{"compound": "Pb2ZrHfO6", "space_group": "P4mm", "system": "(001) biaxial strain, ε = +1%", "method": "PBE", "average volume per atom [Å^3/atom]": 14.9}
{"compound": "Ga3AlN2As2", "space_group": "Cmm2", "system": "+2% biaxial strain in the (001) plane, other dimensions held", "method": "PBEsol", "density of states N(E) averaged over approximately EF ± 0.2 eV [states/eV per atom]": 0.120, "energy relative to the unstrained structure [meV per atom]": 8.944, "half-trace of the in-plane stress tensor (compression negative) [GPa]": 4.351}
{"compound": "NbSiC2", "space_group": "P3m1", "system": "P3m1 ordering, 12% unlike pairs", "method": "optB88-vdW", "remark": "doubtful: it includes the strain energy of another functional's geometry", "E − E(P63mc ordering) [meV per atom]": -144.5}
{"compound": "δ-WN", "space_group": "P-6m2", "system": "+2% biaxial strain in the (0001) plane", "method": "PBE", "average volume per atom [Å^3/atom]": 10.6, "lab value": "unstrained WN (P-6m2): volume 10.23 Å³/atom (diffraction)"}
{"compound": "CSi7", "space_group": "P3m1", "method": "GFN1-xTB (tight binding)", "lowest zone-center optical phonon frequency (negative if imaginary) [cm-1]": 60.90}
{"compound": "ZrSi5C4Ge2", "space_group": "Pmm2", "method": "PBE", "density ρ [g cm⁻³]": 4.029, "mean distance to the closest neighbouring atom [Å]": 2.061, "cell length a [Å]": 3.390, "lattice parameter b [Å]": 3.400, "lattice parameter c [Å]": 15.20, "avg. NN distance at the Zr site (4 neighbors) [Å]": 2.187}
{"compound": "lithium zinc antimonide", "space_group": "P6_3mc", "system": "ε_[010] = +1.2%, uniaxial", "method": "LDA", "average volume per atom [Å^3/atom]": 19.0}
{"compound": "anti-CdI2-type tungsten semicarbide", "method": "revTPSS", "density of states N(E) averaged over approximately EF ± 0.2 eV [states/eV per atom]": 0.468, "average Fermi velocity [10⁵ m/s]": 6.952, "energy per atom referenced to the P-31m structure [meV per atom]": 59.92}
{"compound": "Pb2Ti2P3F3", "space_group": "Pmmm", "system": "(001) biaxial strain, ε = -1.5%", "method": "PBEsol", "average volume per atom [Å^3/atom]": 17.0}
{"compound": "AuAlTe2", "space_group": "R3m", "method": "PBE", "average volume per atom [Å^3/atom]": 32.5}
{"compound": "tetragonal perovskite barium titanium oxide", "system": "(100) biaxial strain, ε = +0.8%", "method": "PBEsol", "theoretical Eg (direct) [eV]": 2.259, "lab value": "unstrained BaTiO3 (tetragonal, P4mm): smallest direct gap 3.13 eV (single crystal, 298 K, from k^2 extrapolation, optical absorption edge)"}
{"compound": "ZnSiAs2", "space_group": "P4/mmm", "method": "PBEsol", "density of states N(E) averaged over approximately EF ± 0.2 eV [states/eV per atom]": 0.440}
{"compound": "Ni2BiBr", "space_group": "P-4m2", "method": "PBEsol", "average volume per atom [Å^3/atom]": 20.9}
{"compound": "germanium(II) sulfide", "space_group": "Fm-3m", "method": "rVV10", "density ρ [g cm⁻³]": 4.163, "mean distance to the closest neighbouring atom [Å]": 2.754, "cell length a [Å]": 5.507, "minimum distance from Ge to any other atom [Å]": 2.754, "lab value": "GeS (amorphous): density 3.31 g/cm³ (red-brown form, specific gravity)"}
{"compound": "zinc-blende lithium bromide", "method": "PBE+D3", "theoretical Eg [eV]": 5.07, "lab value": "LiBr (Fm-3m): band gap 7.6 eV"}
{"compound": "tellurium-I", "system": "biaxially strained by +2% in the (0001) plane, cell otherwise fixed", "method": "PBE+D3+SOC", "lowest zone-center optical phonon frequency (negative if imaginary) [cm-1]": 89.70}